Simulation summary

NbGa (I41/amd), (001) surface, 14.8 Å film by DFT-LDA => electronic density of states near the Fermi level (within about 0.2 eV) 0.653 states/eV per atom
As2GaIn5Sb4 (C2), (100) surface, t_film = 6.7 Å by DFT (PBEsol) => VBM depth below vacuum 4.78 eV
Fe2Co (Fmmm), (001) surface, 11.9 Å film by DFT-LDA => net spin moment 2.36 μB per atom
Cd3Mg2S2Se3 (Cm), (010) surface, t_film = 6.3 Å by HISS => computed band gap 3.40 eV
BNi2Rh4Ti2 (I4/mmm), (101) surface, t_film = 17.7 Å by r2SCAN meta-GGA => surface energy γ 2.37 J/m²
Mo3TaW5 (Imm2) by EAM (force field) => mean atomic volume 16.0 A^3/atom
Te2W (P-6m2), sheet, 3L by HISS+SOC => computed band gap 1.04 eV; vs measured: Te2W (Pmn21): band gap 0.07 eV (nanostructure, 1 layer, micro-focus laser ARPES at 30-40 K)
LaRhPdP2, (100) film, about 8 Å thick (on the ordered crystal's own axes) by HSE06 hybrid DFT => computed band gap 0.00 eV
AsSiTe2Ti2 (P-4m2) by DFT-LDA => mean atomic volume 19.5 A^3/atom
As2Nb (C2/m), As-site Cu (8-fold site), substituted fraction x = 1/24 by r2SCAN meta-GGA => substitution energy 2.61 eV
B4Ca2NiRh4 (Fmmm), Rh-site Au (site 1 of 2), substituted fraction x = 1/12 by HSE06 hybrid DFT => substitution energy 2.23 eV
N2TiV2W (Imm2), (100) surface, t_film = 5.9 Å by HSE12 (remark: doubtful: it includes the strain energy of another functional's geometry) => surface energy γ 2.20 J/m²